compound & symmetry & experiment & functional & remark & result \\
\hline
monoclinic bismuth manganese trioxide (BiMnO3) & Cc & BiMnO3 (monoclinic distorted perovskite, C2/c): saturation moment per atom 0.784 μB (magnetization); BiMnO3 (monoclinic perovskite, C2): ordered moment 3.2 μB (for Mn, 20 K, neutron powder diffraction) & r2SCAN+U+rVV10 & - & largest atomic moment 3.47 μB; magnetisation 0.76 T; size of the spin polarisation at Fermi level 100 %; lead of parallel spins over the best other order 63.2 meV per magnetic atom \\
triclinic MnCuLi2Br6 & P1 & - & r2SCAN+U & the magnetic order is undecided & largest atomic moment 4.45 μB; magnetisation 0.19 T; lead of parallel spins over the best other order 0.2 meV per magnetic atom \\
monoclinic Fe2Lu5O12 & C2 & - & r2SCAN+U & - & largest atomic moment 3.29 μB; magnetisation 0.36 T; lead of parallel spins over the best other order 2 meV per magnetic atom \\
Ba2MgPuO6 & Fm-3m & - & DFT-r2SCAN & the magnetic order is undecided & largest atomic moment 2.03 μB; magnetisation 0.00 T \\
monoclinic VMnO4 & Cm & - & r2SCAN+U & - & largest atomic moment 3.36 μB; magnetisation 0.74 T; lead of parallel spins over the best other order 2 meV per magnetic atom \\
orthorhombic GdTlNa2O4 & Fmmm & - & DFT-r2SCAN & - & largest atomic moment 6.83 μB; magnetisation 0.00 T; lead of parallel spins over the best other order -2 meV per magnetic atom \\
orthorhombic RuNiSr4O8 & Cmmm & - & r2SCAN+U & - & largest atomic moment 1.54 μB; lead of parallel spins over the best other order 3 meV per magnetic atom \\
hexagonal MnSrO2 & P63mc & - & DFT-r2SCAN & - & largest atomic moment 3.79 μB; magnetisation 0.00 T; lead of parallel spins over the best other order -59 meV per magnetic atom \\